Computed values

Rb2MnFeC6N6 (Fm-3m)
functional: PBEsol+SOC
magnetic moment: 0.3 μB/atom

K2ZnCoH6 (P-3m1)
functional: N12-SX
magnetic moment: 0.1 μB/atom

rhombohedral La2MnNiO6 (R-3)
functional: HSE06 hybrid DFT
magnetic moment: 0.5 μB/atom
experiment: La2MnNiO6 (B-site ordered monoclinic double perovskite, P21/c): saturation moment per atom 0.425 μB (ceramic, 10 K, SQUID-VSM magnetometry)

MnFe4Al3 (P4/mmm), -2% uniaxial strain along [001]
functional: DFT-LDA
remark: doubtful
magnetic moment: 0.1 μB/atom

tetragonal CoHgC$_{4}$N$_{4}$Se$_{4}$ (I$\bar{4}$, no. 82)
functional: HISS
magnetic moment: 0.2 μB/atom

rhombohedral MoKBr$_{6}$ (R$\bar{3}$m, no. 166)
functional: AM05
magnetic moment: 0.1 μB/atom

orthorhombic CuSrO$_{2}$, [010] axis strained uniaxially by +1%
functional: r2SCAN+rVV10
magnetic moment: 0.2 μB/atom

zircon-type VGdO$_{4}$
functional: r2SCAN meta-GGA
magnetic moment: 1.2 μB/atom

cubic CuCo$_{4}$Ta (F$\bar{4}$3m, no. 216), ε$_{biax}$ = +1.5% in the (001) plane
functional: DFT-LDA
remark: doubtful
magnetic moment: 0.5 μB/atom

monoclinic V$_{2}$HfSe$_{6}$ (C2/m, no. 12)
functional: optPBE-vdW
magnetic moment: 0.2 μB/atom

trigonal CoP$_{2}$O$_{6}$ (P$\bar{3}$1m, no. 162)
functional: LAK
remark: not the ground state
magnetic moment: 0.3 μB/atom

orthorhombic Pt$_{6}$MnLi$_{5}$ (Immm, no. 71)
functional: GGA-PBEsol
remark: not the ground state
magnetic moment: 0.3 μB/atom